Calculated properties

When rhombohedral GaBAsP (R3m) (+1.5% [1-100] uniaxial strain, lateral dimensions fixed) is calculated with r2SCAN+rVV10, the average distance from each atom to its closest neighbor is 2.098 angstrom, the shortest As–X distance (X in the first shell) is 2.196 angstrom and the maximum first-shell As–neighbour separation r_max is 2.437 angstrom.
We ran PBE+U on monoclinic Ba2EuWO6 (C2/m) and found that its net spin moment is 0.70 μB/atom.
When CdCl2 (R-3m) is measured, the volume is 24.94 Å³/atom (diffraction). We ran DFT-LDA on orthorhombic CdCl2 (Pnnm) and found that its mean atomic volume is 23.0 Å3/atom.
When orthorhombic Hf3ZrN4 (Cmmm) ((001) plane strained biaxially by +2%) is calculated with GGA-PBE, the a is 6.570 angstrom, the lattice parameter b is 9.281 angstrom, the cell parameter along the c axis is 3.173 angstrom, the volumetric mass density is 11.72 g cm⁻³, the average distance from each atom to its closest neighbor is 2.273 angstrom and the shortest N–X distance (X in the first shell) is 2.244 angstrom.